DFT results

At the PBEsol level, FeCoPdAu (Pmmm) shows a longest Co bond length in the first coordination shell of 2.691 Å.
At the PET-OMat-S (machine-learned potential) level, Pb3C2Ge (Cm) shows an E_form of 1.1 eV atom⁻¹.
At the LDA level, TiTaNb2Rh4 (Amm2) shows a near-Fermi-level density of states (DOS, window half-width ≈ 0.2 eV) of 0.474 states/eV per atom.
At the PBEsol level, B3ScAl2N6 (P31m) shows an E_form of -1.0 eV atom⁻¹.
According to PBE+D3(BJ), Al4TeSeS2 (P3m1) has an elastic stiffness coefficient c13 of 10.58 GPa, an elastic stiffness coefficient c33 of 37.33 GPa and an elastic stiffness coefficient c44 of 9.89 GPa.
According to PBEsol, NbWAl10 (R-3) (uniaxial strain ε = +2% along [0001]) has a computed energy band gap of 0.0 eV.
According to PBEsol, rock-salt InN has a V/N of 13 Å³/atom. Experimentally, InN (P63mc) has a volume of 15.39 Å³/atom (diffraction).
At the HSE06@PBE level, an ultrathin sheet of ZrSnS4 (+3% in-plane uniaxial strain perpendicular to the shortest lattice vector) shows an electron affinity of 6.1 eV.
According to r²SCAN, Li4Br3Cl (Pm-3m) has a directionally averaged hole effective mass (harmonic mean) of 0.969 m_e.
According to r²SCAN, ZnGeN2 (Ima2) (at 5 GPa) has a longest Zn bond length in the first coordination shell of 2.045 Å and a dilatation ΔV/V of -6.076 %.
According to rev-vdW-DF2, ScGe2SbTe5 (P3m1) (uniaxial strain ε = +0.8% along [1-100]) has a V/N of 29 Å³/atom.
According to rVV10, Sn5Ge3O8 (P4mm) (P4mm atomic arrangement with 33% mixed pairs) has a computed energy band gap of 0.7 eV.
At the HSE06@PBE level, GeSi3O8 (C2) (biaxially strained by -1% in the (001) plane) shows a computed energy band gap of 6.6 eV.
According to MACE-MPA-0 (machine-learned potential), Mn4SSeTe2 (R3m) has a V/N of 29 Å³/atom.
At the rev-vdW-DF2 level, PbO (Cmce) shows a lattice parameter a of 4.935 Å, a b of 5.143 Å, a lattice constant c of 12.02 Å, a crystal density of 9.717 g/cm³, a nearest-neighbor distance averaged over all atoms of 2.253 Å and a shortest distance between lead and a neighbouring atom of 2.253 Å. When PbO (red, P4/nmm) is measured, the density is 9350 kg/m³ (298 K).
According to r²SCAN, GeSb2Te4 (I-4m2) has a V/N of 32 Å³/atom.
According to GLLB-SC, Li2BiNbO6 (R3) (uniaxial strain ε = +1% along [0001]) has a computed min. direct gap of 3.304 eV.
At the PBEsol level, GaBNSb (R3m) (at 6 GPa) shows a computed energy band gap of 0.0 eV.
According to rSCAN, β-Zn2V2O7 (C2/m) (remark: doubtful) has a directionally averaged hole effective mass (harmonic mean) of 2.391 m_e.
At the revPBE level, an ultrathin sheet of NbOS shows a near-Fermi-level density of states (DOS, window half-width ≈ 0.2 eV) of 1.224 states/eV per atom.
At the SevenNet-l3i5 (machine-learned potential) level, Mg2Pt (P6222) shows a minimum optical phonon frequency ω_min at the Γ point (imaginary modes negative) of 33.19 cm^-1.
According to LDA, CaMgS2 (P4/mmm) has a computed energy band gap of 2.0 eV.
At the PBE level, LiPd2Cd (Fm-3m) shows a V/N of 16 Å³/atom.
According to PET-OMat-S (machine-learned potential), InAlPSb (P3m1) (on the lattice of InAlAsSb) has an isotropic shear modulus μ (Hill approximation) of 26.99 GPa, an isotropic Young's modulus in the Voigt–Reuss–Hill (VRH) scheme of 66.12 GPa, an elastic stiffness coefficient c11 of 78.29 GPa, an elastic stiffness coefficient c12 of 24.40 GPa, an elastic stiffness coefficient c13 of 15.26 GPa and an elastic stiffness coefficient c33 of 94.10 GPa.